Crystal  Space group  Case  Method  B0 [GPa]  lab value
magnetite (ferroferric oxide)  -  -  rVV10  170  bulk modulus 186 GPa (magnetite, high-pressure structure study)
GdFeO3 (gadolinium orthoferrite)  No. 62  -  PBEsol, Reuss's bound at 300 K, on the crystal relaxed again in that  173  bulk modulus 182 GPa (GdFeO3-type perovskite, isothermal, from high-pressure compression)
W5B21  No. 176  -  GGA-PBEsol  295  -
bertrandite Be4Si2O9H2  -  -  PET-OMat, Reuss's bound at 300 K, on a structure that the potential relaxed and DFT didn't  73  bulk modulus 70 GPa (bertrandite, single crystal, isothermal, static compression)
hcp holmium  No. 194  -  r2SCAN+D3  44  bulk modulus 39.7 GPa (measurement temperature between 1 and 300 K)
zincite (zinc oxide)  -  -  PBE+D3  136  bulk modulus 144 GPa
α-SnSe  Pnma  -  PBE0  24  bulk modulus 31.1 GPa (alpha-SnSe, GeS type, orthorhombic Pnma, synchrotron powder XRD in DAC)
C14 Cr2Ti  No. 194  structure from r2SCAN relaxation  RPA  189  bulk modulus 159 GPa (C14)
cubic scandia  No. 206  -  RPBE  155  bulk modulus 189 GPa (powder, equation of state)
Ti2GaN  P63/mmc  -  r2SCAN0  189  bulk modulus 189 GPa (powder, synchrotron XRD in a diamond anvil cell to 50 GPa)
α-beryllium hydride  No. 72  -  B3LYP  22  -
2H-tin disulfide  No. 164  -  BEEF-vdW  25  bulk modulus 29 GPa (berndtite, single crystal, isothermal, linear P-V fit to 5 GPa, static compression)